cotunnite HfO2 (space group Pnma), -1% uniaxial strain along [010]
functional: r²SCAN
a: 5.555 angstrom
b-axis length: 3.284 angstrom
c: 6.484 angstrom
calculated density: 11.82 g/cc
average distance from each atom to its closest neighbor: 2.137 angstrom
minimum first-shell distance around Hf: 2.121 angstrom
expt.: unstrained HfO2 (phase not stated): density = 10.2 g/cm³

Li₂AlO₂F (space group P-3m1, no. 164)
functional: r²SCAN
a: 2.798 angstrom
c: 7.010 angstrom
calculated density: 3.209 g/cc
average distance from each atom to its closest neighbor: 1.943 angstrom

InPSSe₃ (space group P1, no. 1)
functional: r²SCAN
a: 5.927 angstrom
b-axis length: 6.010 angstrom
c: 6.280 angstrom
calculated density: 4.109 g/cc
average distance from each atom to its closest neighbor: 2.212 angstrom
average Se nearest-neighbor distance: 2.215 angstrom

In₂Ga₂As₃Sb (space group P3m1, no. 156), pressure: 1.5 GPa
functional: r²SCAN
a: 4.190 angstrom
c: 13.96 angstrom
calculated density: 5.601 g/cc
average distance from each atom to its closest neighbor: 2.535 angstrom
minimum first-shell distance around In: 2.594 angstrom
maximum first-shell In–neighbour separation r_max: 2.793 angstrom

Nb₂Co (space group I4/mcm, no. 140), (110) biaxial strain, ε = +1.5%
functional: r²SCAN
a: 6.067 angstrom
c: 5.075 angstrom
calculated density: 8.707 g/cc
average distance from each atom to its closest neighbor: 2.585 angstrom
minimum first-shell distance around Nb: 2.583 angstrom
maximum first-shell Nb–neighbour separation r_max: 3.261 angstrom

stibnite (Sb2S3) (space group Pnma)
functional: rVV10
a: 11.52 angstrom
b-axis length: 3.925 angstrom
c: 11.27 angstrom
calculated density: 4.428 g/cc
average distance from each atom to its closest neighbor: 2.564 angstrom
expt.: a = 11.334 Å (powder XRD, on the paper's own axes), density = 4.64 g/cm³ (288 to 298 K)

MgY2Ni2 (space group Immm), at 1.5 GPa
functional: r²SCAN
a: 4.319 angstrom
b-axis length: 5.603 angstrom
c: 8.071 angstrom
calculated density: 5.433 g/cc
average distance from each atom to its closest neighbor: 2.633 angstrom
mean Ni-site bond distance (CN = 10): 2.863 angstrom

Ta₂Nb₅ (space group I4/mmm, no. 139)
functional: r²SCAN
a: 3.303 angstrom
c: 23.12 angstrom
calculated density: 10.88 g/cc
average distance from each atom to its closest neighbor: 2.856 angstrom

Ga₂AlP₂As (space group I-4m2, no. 119), pressure: 1 GPa
functional: r²SCAN
a: 3.899 angstrom
c: 16.48 angstrom
calculated density: 4.020 g/cc
average distance from each atom to its closest neighbor: 2.376 angstrom
minimum first-shell distance around As: 2.422 angstrom
maximum first-shell As–neighbour separation r_max: 2.422 angstrom

Rb₂AuCuSe₂ (space group C2/m, no. 12), -1% uniaxial deformation along [100]
functional: r²SCAN
a: 15.13 angstrom
b-axis length: 5.146 angstrom
c: 5.274 angstrom
calculated density: 4.767 g/cc
average distance from each atom to its closest neighbor: 2.692 angstrom
minimum first-shell distance around Au: 2.462 angstrom

GeSi₇ (space group P-4m2, no. 115), (001) biaxial strain, ε = +4.5%
functional: r²SCAN
a: 4.042 angstrom
c: 10.53 angstrom
calculated density: 2.600 g/cc
average distance from each atom to its closest neighbor: 2.407 angstrom
minimum first-shell distance around Si: 2.401 angstrom
maximum first-shell Si–neighbour separation r_max: 2.434 angstrom

Rb₂SeCl₄IBr (space group I4mm, no. 107)
functional: r²SCAN
a: 7.490 angstrom
c: 10.27 angstrom
calculated density: 3.451 g/cc
average distance from each atom to its closest neighbor: 2.760 angstrom
minimum first-shell distance around Se: 2.424 angstrom
maximum first-shell Se–neighbour separation r_max: 2.762 angstrom